DFT results

Formula; Space group; Theory; Remark; Heat of formation [eV per atom]; experiment
GaAl2S3; C2/m, monoclinic; rev-vdW-DF2; -; -0.90; -
Be2CuScTe4; I-42m, tetragonal; HSE06; -; -0.61; -
YIrH6; R-3m, rhombohedral; GGA-PBEsol; -; -0.51; -
LaCdIn; P6_3mc, hexagonal; HSE06; doubtful: it includes the strain energy of another functional's geometry; -0.62; -
Sc2Fe2Al; Immm; r²SCAN; -; -0.14; -
W2RuCu; P4/mmm, tetragonal; GGA-PBEsol; -; 0.19; -
Ta3Nb3W4Mo4; Cmmm, orthorhombic; GGA-PBEsol; -; -0.07; -
ZrSeTe; C2, monoclinic; PET-MAD-S 1.6 (machine-learned potential); doubtful: it includes the strain energy of another functional's geometry; -1.32; -
CdIrNiGa; F-43m, cubic; LDA; -; -0.09; -
Ni5O8; F-43m, cubic; r²SCAN; doubtful; -0.98; -
Pb3Mg5S8; P3m1, trigonal; r²SCAN; -; -1.18; -
VNiSb; P6_3/mmc, hexagonal; r²SCAN; doubtful; -0.13; -
C12H8AgN5O3; C2, monoclinic; rVV10; -; -0.05; -
Hf3Ir2PdGaAl2; Amm2; GGA-PBEsol; -; -0.87; -
Sr2PdGa3; Fmmm, orthorhombic; PET-MAD-S 1.6 (machine-learned potential); -; -0.63; -
Li5Al2; C2/c, monoclinic; r²SCAN; -; -0.12; -
Au2Cu7Sn3; P3m1, trigonal; TM; doubtful: it includes the strain energy of another functional's geometry; 0.03; -
LaPt2GeSb; P4/nmm, tetragonal; r²SCAN; -; -1.05; -
GdRhGa; Cmcm, orthorhombic; PET-OMat-S (machine-learned potential); -; -0.79; -
HfCoGe2; P4/nmm, tetragonal; LDA; -; -0.61; -
pyrochlore La2Zr2O7; -; GGA-PBEsol; -; -3.62; formation enthalpy = -4102 kJ/mol (powder, 298 K, high-temperature oxide melt drop solution calorimetry)
CdGa2; I4/mmm; GGA-PBEsol; -; 0.05; -
K2HgSnS2Te2; Fmm2, orthorhombic; LDA; doubtful: it includes the strain energy of another functional's geometry; -0.54; -
Co3PtAl2; Cm, monoclinic; PET-OMat-S (machine-learned potential); -; -0.34; -
ordered Cd0.2Mg0.8O; I4/mmm, tetragonal; SevenNet-0 (machine-learned potential); -; -2.32; -
NbIrAgAl; P4_2/mmc, tetragonal; HSE06; doubtful: it includes the strain energy of another functional's geometry; -0.25; -
Zr2PdMn3Al2; P3m1; GGA-PBEsol; -; -0.19; -
LaNi2Ge2; I4/mmm; HSE06; -; -0.73; -
UPdSb2; P4/nmm; SevenNet-l3i5 (machine-learned potential); -; -0.43; -
SrY2F8; P4/mmm, tetragonal; MS2; doubtful: it includes the strain energy of another functional's geometry; -3.99; -
WPt6Sn; P4/mmm; SCAN+rVV10; -; -0.27; -
TiVCrN3; P3m1, trigonal; SCAN; doubtful; -1.38; -